compound; symmetry; case; theory; result; experiment
Al1 Au2 Mn1; Pmmm, #47; at the lattice parameters of MnAu2Ga; TM; theoretical bandgap energy 0.00 eV; -
Al1 Fe1 Rh2; P4/mmm, #123; at the lattice parameters of FeRh2In; WC; orbital moment of the most magnetic element 0.067 Bohr magnetons; -
Al3 As3 Ga1 Sb1; P3m1, #156; -; SCAN0; theoretical bandgap energy 1.48 eV; -
Cu1 Mg1 Ru1 Ta1; F-43m, #216; -; MACE-MPA-0 (machine-learned potential); mean atomic volume 15.2 Å3/atom; -
β-CuCNS; R3m, #160; -; AM05; mean atomic volume 16.8 Å3/atom; CuCNS (Pbca): volume = 16.53 Å³/atom (diffraction)
Bi1 In2 Lu1 Te4; P2/m, #10; -; r2SCAN; ⟨d_NN⟩ (Lu site, 6-fold coordination) 3.067 Å; -
infinite-layer LaNiO2; -; -; r2SCAN+SOC; net magnetic moment μ 0.23 μB per atom; -
RuMoS4Cl; P4/nmm; -; rVV10; electronic density of states near the Fermi level (within about 0.4 eV) 0.688 states/eV per atom; -
Ga5 Hf3; Pmmm, #47; -; PBEsol; formation energy from the elements -0.48 eV/atom; -
As2 Ni2 Zr1; I4/mmm, #139; -; MS-PBEl; "reflectance R at λ = 589 nm 53.18 %; 589 nm refractive index 2.929; imaginary refractive index (589 nm) 3.097; 193 nm refractive index 1.836; imaginary refractive index (193 nm) 2.166"; -
InGaSSe; Pmn21; -; LDA; theoretical bandgap energy 1.33 eV; -
Al1 C2 Fe6 Sn1; Fm-3m, #225; -; optB86b-vdW+SOC; "electronic density of states near the Fermi level (within about 0.2 eV) 1.198 states/eV per atom; maximum site-projected spin moment 0.951 Bohr magnetons; maximum absolute site-resolved orbital moment m_orb 0.081 Bohr magnetons"; -
Ni5 Ru4; I4/m, #87; -; PBEsol; net magnetic moment μ 0.16 μB per atom; -
Ca2 Cd1 Mg1 P4 Sr2; Cm, #8; +2% strain applied along the [100] axis; GW (G0W0@HSE06); theoretical bandgap energy 2.20 eV; -
Cl3 Cs1; R-3m, #166; -; r2SCAN; softest optical mode frequency at q = 0 (negative if unstable) 34.50 cm-1; -
Ba2 Co1 O6 Se1; Fm-3m, #225; -; r2SCAN; "density 6.677 g cm⁻³; mean NN distance 2.065 Å; cell length a 7.968 Å; ⟨d_NN⟩ (Co site, 6-fold coordination) 2.148 Å"; -